First-principles data

* MoVW2 intermetallic (space group F-43m, No. 216): WC volume 15 A^3/atom
* LuInSe2 (lutetium indium selenide) (space group R-3m, No. 166): PET-OMat-S (machine-learned potential) volume 28 A^3/atom
* Rb2CdCl4 (space group I4/mmm): PET-MAD-S 1.6 (machine-learned potential) volume 32 A^3/atom
* In5GaAs3PSb2 (space group P1, No. 1): PBEsol volume 29 A^3/atom
* CaCu2O4 (calcium copper oxide) (space group Pmna, No. 53): PET-OMAD-S (machine-learned potential) volume 12 A^3/atom
* RuPt intermetallic (space group P4/mmm, No. 123): r2SCAN volume 14 A^3/atom
* ZrScAu2 intermetallic (space group P4mm, No. 99): PBEsol volume 19 A^3/atom
* BAlAs2 (space group Pmm2): PET-OMat-S+D3(BJ) (machine-learned potential) volume 18 A^3/atom
* Pb3Sn3S4Se2 (space group P3m1), +1% uniaxial strain along [0001]: PET-OMat-S (machine-learned potential) volume 27 A^3/atom
* Ta2W2Re intermetallic (space group I4mm, No. 107): HSE06 volume 16 A^3/atom
* SnPb3O4 (tin lead oxide) (space group I4mm, No. 107): r2SCAN volume 20 A^3/atom
* NbS2F2 (space group P-1, No. 2): rVV10 volume 17 A^3/atom
* SiC (carborundum) (space group P42/mnm, No. 136): PBEsol volume 11 A^3/atom; vs experiment: SiC (27-layer polytype, R3m): volume 10.34 Å³/atom (diffraction)
* Sr4Ag3AuP2Sb2 (space group Imm2): PET-OMAD-S (machine-learned potential) volume 25 A^3/atom
* In4P2AsSb (space group P3m1, No. 156): optB88-vdW volume 29 A^3/atom
* Sr4GeSI2 (space group P2/m, No. 10): AM05 volume 35 A^3/atom
* MgCd3S2Se2 (space group R3m, No. 160): HSE06 volume 27 A^3/atom
* Heusler MnPd2In, biaxially strained by -1.5% in the (001) plane: LDA volume 15 A^3/atom
* Ta2Ti intermetallic (space group I4/mmm, No. 139): LDA volume 17 A^3/atom
* YSc2AlN4 (yttrium scandium aluminum nitride) (space group R-3m, No. 166): r2SCAN+SOC volume 11 A^3/atom
* La2AlCd intermetallic (space group P4/mmm, No. 123): HSE06 volume 29 A^3/atom
* NaBr (space group P42/mnm): r2SCAN volume 36 A^3/atom; vs experiment: NaBr (Fm-3m): volume 26.64 Å³/atom (diffraction)
* Y3AgAl3Ge2 (yttrium silver aluminum germanide) (space group P-62m, No. 189): r2SCAN volume 20 A^3/atom
* Mn2FePd intermetallic (space group Pmm2, No. 25), at a pressure of 4 GPa: PET-OMat-S (machine-learned potential) volume 12 A^3/atom
* PtCu intermetallic (space group Pm-3m, No. 221): WC volume 13 A^3/atom
* CsSiSe3 (space group P-1, No. 2): PBEsol volume 32 A^3/atom
* HfSnO4 (hafnium tin oxide) (space group P-421m, No. 113): PBEsol volume 12 A^3/atom
* Cs2KInBr4 (cesium potassium indium bromide) (space group P2/m, No. 10), at a pressure of 4.5 GPa: PET-OMAD-S (machine-learned potential) volume 33 A^3/atom
* LaAgCdSb2 (lanthanum silver cadmium antimonide) (space group P3m1, No. 156), at a pressure of 1 GPa: PBEsol volume 27 A^3/atom
* CsCoSe2 (cesium cobalt selenide) (space group C2/m, No. 12): LDA volume 22 A^3/atom
* AgCuSb (space group F-43m), -4.5% biaxial strain in the (001) plane: HSE06 volume 19 A^3/atom
* NbCu5 (space group Cmmm): PBEsol volume 13 A^3/atom